First-principles data

Q: What does GAM give for calcium tellurate (P2/c) (constrained to the CaWO4 lattice)?
A: The relative permittivity ε_r (electronic contribution, averaged over directions) is 3.675 and the direction-averaged n(0) is 1.917.

Q: What does LDA (VWN) give for Cd1 Ir7 (Fm-3m) (remark: doubtful)?
A: The electronic density of states near the Fermi level (within about 0.2 eV) is 0.818 states/eV per atom.

Q: What does GGA-PBEsol give for Mg2ScPd (F-43m) (remark: without LO-TO splitting)?
A: The highest optical phonon frequency at Γ is 292 cm-1.

Q: What does BEEF-vdW give for S2 V3 (I4/mmm)?
A: The V/N is 15 A^3/atom.

Q: What does HSE06 give for AlNbO4 (F-43m)?
A: The V/N is 23 A^3/atom.

Q: What does r²SCAN give for palladium monosilicide (Pm-3m) (remark: without LO-TO splitting)?
A: The highest optical phonon frequency at Γ is 146 cm-1.

Task: estimate the GGA-PBEsol result for C6 Si5 Ti1 (P3m1).
Answer: formation energy -0.2 eV atom⁻¹

Q: What does r2SCAN+D3(BJ) give for germanium disulphide (P4_2/nmc)?
A: The relative energy E_rel (reference: I-42d structure) is 27.30 meV per atom.

Q: What does r²SCAN give for Cl1 Cs1 F6 (R-3) (remark: doubtful)?
A: The effective mass of electrons is 3.20 m₀.

Task: estimate the SevenNet-l3i5 (machine-learned potential) result for As2 Mn2 Sr1 (I4/mmm) (pressurized to 0.5 GPa).
Answer: lowest optical phonon frequency at Γ (imaginary shown as negative) 72.85 cm-1

Q: What does GGA-PBEsol give for Cu2 Pb1 S2 Se2 Zn1 (Fmm2)?
A: The formation energy is -0.3 eV atom⁻¹.

Task: estimate the GGA-PBEsol result for Ag2 S2 Se2 Si1 Zn1 (C2) (remark: doubtful).
Answer: relative permittivity ε_r (electronic contribution, averaged over directions) 7.869 and direction-averaged n(0) 2.805

Q: What does GGA-PBEsol give for BaAs3 (P21/c)?
A: The formation energy is -0.6 eV atom⁻¹.

Task: estimate the BLYP result for wurtzite GaP (P63mc).
Answer: V/N 22 A^3/atom
As measured, GaP (F-43m) has a volume of 20.24 Å³/atom (diffraction).

Q: What does optB86b-vdW give for Al3 Co2 Cu2 Ru1 (I4mm) (remark: doubtful: it includes the strain energy of another functional's geometry)?
A: The formation energy referenced to the P4/mmm phases of CoRu2Cu and CoAl2Cu is 29.67 meV per atom.

Q: What does optB86b-vdW give for Ba2 Pb1 S1 Se3 Sn1 (Pm)?
A: The effective mass of electrons is 0.25 m₀.